DFT-PBEsol predicts that ordered MgSn$_{0.5}$Si$_{0.5}$N$_2$ (I$\bar{4}$2m) has an elastic stiffness constant C$_{13}$ of 116.2 GPa, an elastic stiffness constant C$_{33}$ of 235.5 GPa, an elastic stiffness constant C$_{44}$ of 109.0 GPa and a Poisson's ratio from the Hill-averaged bulk and shear moduli of 0.286. WC predicts that B2 GaCo (5 GPa) has a mean atomic volume of 11 Å^3/atom. As measured, GaCo (Pm-3m) at ambient pressure has a volume of 11.98 Å³/atom (diffraction).